DFT-PBEsol run on ordered ZnMnAs0.5Sb0.5 (No. 99) finished: volume per atom = 15.5 Å³/atom
rev-vdW-DF2 run on BiGeSbTe4 (No. 160), +0.8% uniaxial strain parallel to [1-100] finished: lattice parameter a = 4.345 angstrom, lattice parameter c = 40.01 angstrom, mass per unit volume = 6.995 g/cm^3, mean nearest-neighbor separation = 3.019 angstrom, shortest Ge–neighbor distance in the first coordination shell = 2.903 angstrom, longest Ge bond length in the first coordination shell = 3.084 angstrom
non-SCC DFTB (tight binding) run on high quartz (O2Si), +0.5% (0001) biaxial strain finished: volume per atom = 13.1 Å³/atom [experiment: unstrained O2Si (P6222): volume 13.23 Å³/atom (diffraction)]
PET-OMAD-S (machine-learned potential) run on NbC (P63/mmc) finished: G_Hill = 154.5 GPa, isotropic Young's modulus in the Voigt–Reuss–Hill (VRH) scheme = 390.9 GPa, elastic stiffness coefficient c11 = 460.4 GPa, elastic stiffness coefficient c12 = 119.8 GPa, elastic stiffness coefficient c13 = 197.6 GPa, elastic stiffness coefficient c33 = 588.8 GPa [experiment: NbC (Fm-3m): shear modulus 182 GPa, Young's modulus 580 GPa]
DFT-PBE run on ordered Cs0.5Rb0.5I (No. 164) finished: computed lowest direct band-gap energy E_dir = 3.761 eV
DFT-PBE run on low-temperature argyrodite Ag8Se6Sn, [010], [001] shear strain component = +5.4% finished: mean nearest-neighbor separation = 2.607 angstrom, shortest Ag–neighbor distance in the first coordination shell = 2.557 angstrom, longest Ag bond length in the first coordination shell = 3.750 angstrom
SCAN run on CSi (No. 156) (remark: doubtful: it includes the strain energy of another functional's geometry) finished: formation enthalpy = 0.59 eV/atom [experiment: CSi (3C, F-43m): formation enthalpy -62.7 kJ/mol (298 K)]
optB86b-vdW run on ZrN (P63/mmc), started as P-3m1 finished: density of states N(E) averaged over approximately EF ± 0.2 eV = 0.273 states/eV per atom, energy relative to the rock-salt phase = 47.51 meV atom⁻¹
PET-OMAD-S (machine-learned potential) run on Bi6NaY (No. 123) finished: volume per atom = 29.1 Å³/atom
DFT-PBE run on Al7Co2Cu3Ru2 (No. 99) finished: density of states N(E) averaged over approximately EF ± 0.4 eV = 0.397 states/eV per atom, spin polarization ratio near the Fermi energy = 0.07 %, maximum spin magnetic moment on a single atom = 0.298 Bohr magnetons
rev-vdW-DF2 run on P2PbSi (No. 160), at 2 GPa finished: lattice parameter a = 3.705 angstrom, lattice parameter c = 24.84 angstrom, mass per unit volume = 5.013 g/cm^3, mean nearest-neighbor separation = 2.343 angstrom, shortest Si–neighbor distance in the first coordination shell = 2.200 angstrom, longest Si bond length in the first coordination shell = 2.338 angstrom
LAK run on KLaO6Ru2 (No. 121), -1.5% (001) biaxial strain finished: computed band-gap energy = 0.00 eV
PBE+U run on BiCoO6Sr3 (No. 167) finished: volume per atom = 14.5 Å³/atom
DFT-PBE run on HfTiV2O8 (Cmm2) finished: volume per atom = 10.9 Å³/atom
MS2 run on Ga2Pd2Sr (No. 139) finished: formation enthalpy = -0.70 eV/atom
DFT-PBE run on CdIn2Se4 (No. 121), at 3 GPa finished: ΔV/V0 = -8.742 %